First-principles data

Task: estimate the MACE-MPA-0 (machine-learned potential) result for Cr2NbSi6 (#21).
Answer: enthalpy of formation -0.4 eV/atom

Task: estimate the optB88-vdW result for a 2D slab of S5SeZr3 (remark: doubtful).
Answer: E_vac − E_CBM 5.4 eV

Q: What does DFT-PBE give for HfTiW2Si4 (Pm)?
A: The density of states within about 0.2 eV of the Fermi energy is 0.337 states/eV per atom.

Task: estimate the DFT-PBEsol result for Co8GeSi3 (#6) (nonmagnetic calculation).
Answer: density of states within about 0.4 eV of the Fermi energy 1.035 states/eV per atom and energy difference ΔE relative to the calculation started from ferromagnetic (FM) order 3.83 meV per Co atom

Task: estimate the DFT-PBE result for hcp molybdenum.
Answer: V/N 16 Å³/atom
In experiments on Mo (Im-3m), the volume is 15.57 Å³/atom (diffraction).

Task: estimate the DFT-PBEsol result for FeGeV (#189).
Answer: V/N 13 Å³/atom

Q: What does DFT-r2SCAN give for scandium aluminate (#15) (at 12 gigapascals)?
A: The d_max from Al to its first coordination shell is 1.852 Å and the change in cell volume is -5.013 %.

Q: What does DFT-PBEsol give for Al6N5P (#8)?
A: The first-shell ⟨d⟩ at the Al site is 1.945 Å.

Q: What does PBE+D3(BJ) give for HfSe4Sn (#164) (+0.8% equibiaxial strain in (0001))?
A: The ε_zz (z normal to the (0001) plane) is -0.467 %.

Q: What does PBE+D3(BJ) give for Mo4SSe5Te2 (#6) (remark: doubtful)?
A: The effective mass of electrons is 0.55 m_e.

Task: estimate the SCAN result for tetragonal bilayer strontium ruthenate.
Answer: density of states within about 0.4 eV of the Fermi energy 0.232 states/eV per atom, electron spin polarization in an energy window around E_F -79.14 % and largest on-site spin moment 1.323 μB

Task: estimate the DFT-r2SCAN result for manganese phosphide (#62) (remark: doubtful: a missing or small moment may come from starting with too little spin, or none).
Answer: density of states within about 0.2 eV of the Fermi energy 0.993 states/eV per atom